Calculated properties

delafossite PdCoO$_{2}$ (space group R-3m, No. 166), -2% uniaxial strain along [0001] by PBEsol+U -> density of states within about 0.2 eV of the Fermi level 0.113 states/eV per atom, energy relative to the unstrained cell 6.695 meV/atom, uniaxial stress, positive in tension -10.68 GPa
WMo (space group Fd-3m, No. 227) by r2SCAN -> density of states within about 0.2 eV of the Fermi level 0.486 states/eV per atom, shear modulus (Hill average) 144.1 GPa, Young's modulus (Hill average) 372.1 GPa, elastic constant C11 526.5 GPa, elastic constant C12 181.4 GPa, elastic constant C44 127.8 GPa
MgYNi2 (space group P63/mmc) by PBEsol -> density of states within about 0.2 eV of the Fermi level 0.551 states/eV per atom
BaPtN (space group P42/mmc), +6.75% shear strain between [100] and [001] by r2SCAN -> density of states within about 0.2 eV of the Fermi level 0.285 states/eV per atom, energy relative to the unstrained cell 9.934 meV/atom, shear stress 2.244 GPa
YNiIn (space group P-62m, No. 189) by MS0 -> density of states within about 0.2 eV of the Fermi level 0.760 states/eV per atom
Ni$_{3}$Ag$_{2}$CuSn$_{2}$ (space group Pm, No. 6) by PBEsol -> density of states within about 0.2 eV of the Fermi level 0.527 states/eV per atom
TiCo$_{2}$NiSi$_{5}$ (space group P3m1, No. 156), +0.8% uniaxial strain along [11-20] by r2SCAN -> density of states within about 0.2 eV of the Fermi level 0.375 states/eV per atom, energy relative to the unstrained cell 0.577 meV/atom, uniaxial stress, positive in tension 1.707 GPa
YPdAl5 (space group P4/mmm) by BLYP -> density of states within about 0.2 eV of the Fermi level 0.341 states/eV per atom, shear modulus (Hill average) 44.51 GPa, Young's modulus (Hill average) 110.3 GPa, elastic constant C11 151.9 GPa, elastic constant C12 12.65 GPa, elastic constant C13 39.85 GPa
Zr$_{4}$MoN$_{4}$ (space group I4/m, No. 87), +0.75% biaxial strain in the (001) plane by r2SCAN -> density of states within about 0.2 eV of the Fermi level 0.222 states/eV per atom, energy relative to the unstrained cell 2.462 meV/atom, mean in-plane stress, positive in tension 4.232 GPa
AgSn$_{5}$Sb$_{4}$ (space group I4/mmm, No. 139) by LDA -> density of states within about 0.2 eV of the Fermi level 0.552 states/eV per atom
Rh$_{2}$CoAl$_{4}$ (space group P4/mmm, No. 123) by r2SCAN -> density of states within about 0.2 eV of the Fermi level 0.429 states/eV per atom, shear modulus (Hill average) 76.37 GPa, Young's modulus (Hill average) 199.2 GPa, elastic constant C11 295.8 GPa, elastic constant C12 88.07 GPa, elastic constant C13 121.2 GPa
V$_{5}$Ru$_{2}$Fe (space group I4/mmm, No. 139), +2% uniaxial strain along [001] by LDA -> density of states within about 0.2 eV of the Fermi level 0.928 states/eV per atom
W2Ru5Al (space group Amm2) by PBEsol -> density of states within about 0.2 eV of the Fermi level 0.808 states/eV per atom, shear modulus (Hill average) 107.0 GPa, Young's modulus (Hill average) 287.3 GPa, Poisson's ratio (Hill average) 0.343, longitudinal speed of sound in a polycrystal 5.780 km/s, transverse speed of sound in a polycrystal 2.827 km/s
V$_{2}$MoSn (space group Ama2, No. 40), -1.5% biaxial strain in the (010) plane by r2SCAN (remark: doubtful: the average over energy may be far from the value at the Fermi level itself, and can even change the other way) -> density of states within about 0.2 eV of the Fermi level 0.519 states/eV per atom
NiAl$_{2}$ (space group Fm-3m, No. 225), on the lattice of PdAl2 by r2SCAN -> density of states within about 0.2 eV of the Fermi level 0.461 states/eV per atom, mean Fermi velocity 8.817 10⁵ m/s, largest spin moment on one atom 0.000 μB, Poisson's ratio (Hill average) 0.219, longitudinal speed of sound in a polycrystal 5.817 km/s, transverse speed of sound in a polycrystal 3.489 km/s
Nb$_{4}$Mn$_{3}$Fe (space group Pmmm, No. 47), +1.6% biaxial strain in the (010) plane by TM -> density of states within about 0.2 eV of the Fermi level 0.591 states/eV per atom, spin polarisation near the Fermi level 44.85 %, largest spin moment on one atom 1.089 μB
Ir$_{4}$HgGa$_{3}$ (space group P4/mmm, No. 123), on the lattice of Ir4ZnGa3 by PBEsol -> density of states within about 0.2 eV of the Fermi level 0.217 states/eV per atom
TaNi$_{3}$ (space group Pmmn, No. 59), +1% uniaxial strain along [100] by mBEEF -> density of states within about 0.2 eV of the Fermi level 0.597 states/eV per atom
WAs (space group I4$_{1}$md, No. 109), on the lattice of TaAs by PBEsol -> density of states within about 0.2 eV of the Fermi level 0.691 states/eV per atom, mean Fermi velocity 3.802 10⁵ m/s
MnCoPt$_{2}$Ni$_{2}$ (space group P2/m, No. 10) by r2SCAN -> density of states within about 0.2 eV of the Fermi level 0.638 states/eV per atom, spin polarisation near the Fermi level -43.04 %, shear modulus (Hill average) 81.87 GPa, Young's modulus (Hill average) 215.2 GPa, largest spin moment on one atom 3.814 μB, Poisson's ratio (Hill average) 0.314
LaMnSi (space group P4/nmm, No. 129) by LDA -> density of states within about 0.2 eV of the Fermi level 0.805 states/eV per atom, spin polarisation near the Fermi level -69.61 %, largest spin moment on one atom 2.033 μB [measured: ordered moment 3.27 μB (for Mn, at 1.4 K, by neutron diffraction, on a polycrystal)]
Co2FeGa (space group Fm-3m) by r2SCAN -> density of states within about 0.2 eV of the Fermi level 0.398 states/eV per atom, mean Fermi velocity 4.919 10⁵ m/s, spin polarisation near the Fermi level -7.70 %, shear modulus (Hill average) 105.0 GPa, Young's modulus (Hill average) 268.4 GPa, elastic constant C11 281.9 GPa
RuCo5Cu2 (space group P-6m2), +2.25% shear strain between [11-20] and [0001] by PBEsol -> density of states within about 0.2 eV of the Fermi level 0.950 states/eV per atom, spin polarisation near the Fermi level -39.56 %, largest spin moment on one atom 1.619 μB, energy relative to the unstrained cell 1.323 meV/atom, shear stress 1.646 GPa
CrRuPd$_{6}$ (space group P4/mmm, No. 123) by optB86b-vdW -> density of states within about 0.2 eV of the Fermi level 1.567 states/eV per atom, spin polarisation near the Fermi level 8.09 %, largest spin moment on one atom 3.057 μB